## B2 MgY (Pm-3m)
TPSS results
ΔEf: -0.11 eV/atom
experiment: formation enthalpy -25.2 kJ/mol (powder)

## Ti3Sn (Cmcm), at 4 GPa
r²SCAN results
calculated band-gap energy: 0.00 eV

## monoclinic C6H8N2O2Se (P21/c, no. 14)
rVV10 results
modulus of rigidity (Hill average): 5.91 GPa
VRH Young's modulus: 15.93 GPa
Poisson's ratio (Hill): 0.347

## orthorhombic In3Al2B3P8 (P222, no. 16)
M08-HX results
calculated direct gap Eg,dir: 3.143 eV

## Pd2Se3 (Cmcm)
B3PW91 results
onset energy of strong light absorption (abs. coeff. 10/μm): 2.049 eV
R at 589 nm: 39.62 %
refractive index at 589 nm: 4.317
extinction coefficient at 589 nm: 0.570
refractive index at 193 nm: 1.920
extinction coefficient at 193 nm: 1.588

## trigonal Ca3Sc3Si2TaO14 (P321, no. 150)
SCAN+rVV10 results
remark: doubtful: it includes the strain energy of another functional's geometry
ΔEf: -3.52 eV/atom

## Fe6GaTl (P4/mmm), +0.75% biaxial strain in the (001) plane
LDA results
near-Fermi-level density of states (DOS, window half-width ≈ 0.2 eV): 0.561 states/eV per atom
spin polarisation in the vicinity of the Fermi level: -18.05 %
maximum site-projected spin moment: 2.418 μB
magnetocrystalline anisotropy energy (MAE, easy axis positive): 0.040 meV per atom
magnetocrystalline anisotropy energy per unit volume (positive values favor an easy axis): 0.531 MJ/m³
atomic orbital magnetic moment (most magnetic element): 0.071 μB

## monoclinic C3H3BrN2S3 (P21/m, no. 11)
LC-ωPBE results
calculated band-gap energy: 7.26 eV

## tetragonal ZrGeO4 (P4/nbm, no. 125)
HSE06 results
calculated direct gap Eg,dir: 5.469 eV

## orthorhombic NiGaF5 (Immm, no. 71), lattice parameters set to ZnGaF5 values
r²SCAN results
remark: doubtful
hole effective mass mh* harmonically averaged over directions: 8.537 m0

## orthorhombic Nb2Rh (Fmmm, no. 69)
HSE06 results
mean atomic volume: 16.3 A^3/atom

## cubic Rb3ScF6 (Fm-3m, no. 225)
r²SCAN results
ΔEf: -3.53 eV/atom

## MoNi3Ag4 (R3m), on the lattice of CoNi3Ag4
r²SCAN results
near-Fermi-level density of states (DOS, window half-width ≈ 0.2 eV): 0.737 states/eV per atom
spin polarisation in the vicinity of the Fermi level: -37.56 %
maximum site-projected spin moment: 0.767 μB

## tetragonal WSiSe (P4/nmm, no. 129)
r2SCAN+rVV10 results
near-Fermi-level density of states (DOS, window half-width ≈ 0.2 eV): 0.365 states/eV per atom

## Hf3Rh2PdAl3 (P-62m), -3% biaxial strain in the (0001) plane
r²SCAN results
(0001) out-of-plane strain: 4.538 %

## rhombohedral Pb2SeTe (R-3m, no. 166)
r²SCAN results
energy relative to the Imma ordering: -13.73 meV per atom

## cubic LiLuNiSi (F-43m, no. 216), lattice parameters set to LiScNiSi values
r²SCAN results
calculated direct gap Eg,dir: 1.272 eV

## tetragonal Co4AgPd (P4/mmm, no. 123)
LDA results
near-Fermi-level density of states (DOS, window half-width ≈ 0.2 eV): 0.995 states/eV per atom
spin polarisation in the vicinity of the Fermi level: -63.81 %
maximum site-projected spin moment: 1.722 μB

## triclinic C28H30O2S2 (P-1, no. 2), P = 1 GPa
MS0 results
calculated direct gap Eg,dir: 0.854 eV

## AlGa2N3 (Cmc21), -4.5% uniaxial strain along [001], other dimensions held
HSE06@PBE results
calculated direct gap Eg,dir: 4.236 eV
experiment: AlGa2N3 (alloy, P63mc): band gap 4.09 eV (film, photoluminescence peak)

## tetragonal AuAg4Zn4 (I4/mmm, no. 139)
HISS results
mean atomic volume: 16.2 A^3/atom

## geikielite (MgTiO3) (R-3, no. 148), R-3 site ordering, fraction of unlike pairs = 25%
HSE06 results
calculated band-gap energy: 5.34 eV
experiment: MgTiO3 (geikielite, R-3): band gap 3.7 eV

## tetragonal Ag4Mg5Tl (P4/mmm, no. 123)
SCAN+rVV10 results
near-Fermi-level density of states (DOS, window half-width ≈ 0.2 eV): 0.265 states/eV per atom

## rhombohedral CdSnO3 (R-3, no. 148), P = 10 GPa
PBEsol results
remark: doubtful
hole effective mass mh* harmonically averaged over directions: 2.411 m0

## tetragonal Pt6ZnSb (P4/mmm, no. 123), (001) in-plane biaxial strain of -1.2%
r²SCAN results
unit-cell edge length a: 3.920 angstrom
c-axis length: 8.083 angstrom
crystal density: 18.15 g/cc
mean NN distance: 2.761 angstrom
shortest Zn–X distance (X in the first shell): 2.757 angstrom
longest Zn–X distance (X = first-shell neighbor): 2.772 angstrom

## orthorhombic MnCo3Pd (Imm2, no. 44), (010) in-plane biaxial strain of -1.2%
r²SCAN results
near-Fermi-level density of states (DOS, window half-width ≈ 0.2 eV): 0.771 states/eV per atom
spin polarisation in the vicinity of the Fermi level: -58.58 %
maximum site-projected spin moment: 3.247 μB

## tetragonal MoRh6Sn (P4/mmm, no. 123), (001) in-plane biaxial strain of -2%
r²SCAN results
unit-cell edge length a: 3.796 angstrom
c-axis length: 7.944 angstrom
crystal density: 12.07 g/cc
mean NN distance: 2.674 angstrom
shortest Mo–X distance (X in the first shell): 2.671 angstrom
longest Mo–X distance (X = first-shell neighbor): 2.684 angstrom

## TiPtO4 (C2/m)
LDA results
hole effective mass mh* harmonically averaged over directions: 1.805 m0

## hexagonal MgNi2Te3 (P6322, no. 182)
HSE06 results
calculated band-gap energy: 0.00 eV

## Y4CGa2 (I4/mmm)
HSE06 results
single-crystal elastic constant C44: 17.26 GPa
Poisson's ratio (Hill): 0.294
aggregate compressional wave velocity VP: 4.723 km/s
transverse sound velocity vt of the polycrystalline aggregate: 2.552 km/s
Debye temperature from elastic constants: 293.6 K

## C10H12Cl2AgN4O2 (P-1), at 6 GPa
HSE06+D3(BJ) results
calculated band-gap energy: 0.00 eV

## Rb2BaCd2S4 (C2/m)
v2-sregTM results
conduction-band effective mass: 0.30 m0